C3H6F3O3SSe2 (P-1): calculated and measured properties

Volume: lab: 12.73 Å³/atom (173 K, diffraction) | calculated: r2SCAN+rVV10 12.23 Å³/atom